{"compound": "InGaS2", "space_group": "I222", "method": "PET-OMAD-S (machine-learned potential)", "min. optical phonon freq. at Γ (imag. as negative) [cm⁻¹]": -57.90}
{"compound": "NaSn₃", "space_group": "Pm3̄m", "method": "PW91", "remark": "doubtful", "average Fermi velocity [10⁵ m/s]": 7.060}
{"compound": "Sr₂IrNiO₆", "space_group": "I4/m", "method": "MACE-MPA-0 (machine-learned potential)", "mean atomic volume [A^3/atom]": 12.7}
{"compound": "CuAu-ordered Ga2AsSb", "space_group": "P-4m2", "method": "PET-MAD-S 1.6+D3(BJ) (machine-learned potential)", "heat of formation [eV per atom]": -0.30}
{"compound": "Al3P2As", "space_group": "P3m1", "system": "-0.75% uniaxial strain along [0001]", "method": "PBE0", "calculated lowest direct band-gap energy E_dir [eV]": 3.923}
{"compound": "Pb₂ZrSnO₆", "space_group": "P4/mmm", "system": "on the lattice of Ba2ZrSnO6", "method": "DFT (PBE)", "remark": "without LO-TO splitting", "highest optical phonon frequency at Γ [cm⁻¹]": 649}
{"compound": "NbMoO₅", "space_group": "Amm2", "system": "+1% biaxial strain in the (010) plane", "method": "PET-OMat-S (machine-learned potential)", "mean atomic volume [A^3/atom]": 14.3}
{"compound": "ZrPtSi", "space_group": "P4222", "system": "-0.5% uniaxial strain along [100]", "method": "DFT (PBEsol)", "density of electronic states g(E) within roughly 0.4 eV on either side of the Fermi level [states/eV per atom]": 0.690, "energy relative to the unstrained structure [meV atom⁻¹]": 0.122, "tension-positive uniaxial stress [GPa]": -0.393}
{"compound": "ordered Ta₀.₅Nb₀.₅P", "space_group": "Pmm2", "system": "-2% uniaxial strain along [010]", "method": "DFT (PBEsol)", "calculated band-gap energy [eV]": 0.00}
{"compound": "Cs2Se", "system": "sheet", "method": "DFT (PBE)", "electron affinity [eV]": 1.03}
{"compound": "HfZr₂TiO₈", "space_group": "I4̄", "system": "+1% biaxial strain in the (001) plane", "method": "DFT (r2SCAN)", "calculated band-gap energy [eV]": 3.77}
{"compound": "MnZnO₃", "space_group": "R32", "system": "+1.5% biaxial strain in the (0001) plane", "method": "DFT (PBEsol)", "mean atomic volume [A^3/atom]": 9.7}
{"compound": "tungsten disulfide", "system": "2D sheet", "method": "PET-OMat-S+D3(BJ) (machine-learned potential)", "remark": "without LO-TO splitting", "highest optical phonon frequency at Γ [cm⁻¹]": 432}
{"compound": "HfTi2NbO8", "space_group": "Imm2", "method": "DFT (PBEsol)", "magnetization M [Bohr magnetons per atom]": 0.05}
{"compound": "Be₂Zn₂S₃Se", "space_group": "P3m1", "method": "GLLB-SC", "hole conductivity effective mass (directional harmonic mean) [m_0]": 0.444}
{"compound": "Cs₂Pb₂Cl₃Br₃", "space_group": "P4̄m2", "system": "at 4 GPa", "method": "DFT (PBEsol)", "mean atomic volume [A^3/atom]": 33.4}
{"compound": "YAlN2", "space_group": "C2", "method": "DFT (PBEsol)", "hole conductivity effective mass (directional harmonic mean) [m_0]": 0.457}
{"compound": "ordered Hf₀.₂₅Ti₀.₇₅O₂", "space_group": "Cm", "system": "+2.4% biaxial strain in the (010) plane", "method": "GFN1-xTB (tight binding)", "energy relative to the unstrained structure [meV atom⁻¹]": 6.988, "mean in-plane stress σ_∥ (positive = tensile) [GPa]": 3.791}
{"compound": "zinc blende aluminum arsenide", "method": "DFT (PBE)", "mean atomic volume [A^3/atom]": 23.5, "expt.": "volume = 22.67 Å³/atom (diffraction)"}
{"compound": "CrTiNbN3", "space_group": "P3m1", "method": "DFT-LDA", "remark": "doubtful", "calculated band-gap energy [eV]": 0.00}
{"compound": "TiGe", "space_group": "F4̄3m", "method": "PET-OMAD-S (machine-learned potential)", "remark": "without LO-TO splitting", "highest optical phonon frequency at Γ [cm⁻¹]": 258}
{"compound": "Ta₅Nb₂Ru₇", "space_group": "P4/mmm", "system": "+3% biaxial strain in the (001) plane", "method": "MACE-MPA-0 (machine-learned potential)", "mean atomic volume [A^3/atom]": 16.5}
{"compound": "Sn3Ge3Si2", "space_group": "P3m1", "system": "-0.5% biaxial strain in the (11-20) plane", "method": "GFN1-xTB (tight binding)", "energy relative to the unstrained structure [meV atom⁻¹]": 0.412, "mean in-plane stress σ_∥ (positive = tensile) [GPa]": -0.512}
{"compound": "InGa₂As₂Sb", "space_group": "Imm2", "system": "+2% biaxial strain in the (001) plane, other dimensions held", "method": "DFT (r2SCAN)", "energy relative to the unstrained structure [meV atom⁻¹]": 8.376, "mean in-plane stress σ_∥ (positive = tensile) [GPa]": 2.426}